Benchmark for Cs2CrF6 (Fm-3m)

Volume. Calculations give 19.59 Å³/atom with PBEsol, 19.97 Å³/atom with r²SCAN+U, 21.48 Å³/atom with SevenNet-l3i5 (machine-learned potential), 21.53 Å³/atom with BLYP and 19.87 Å³/atom with r²SCAN. Measurements give 20.40 Å³/atom (diffraction).

Lattice constant a. Calculations give 8.943 Å with r²SCAN. Experiment gives 9.004 Å (cubic).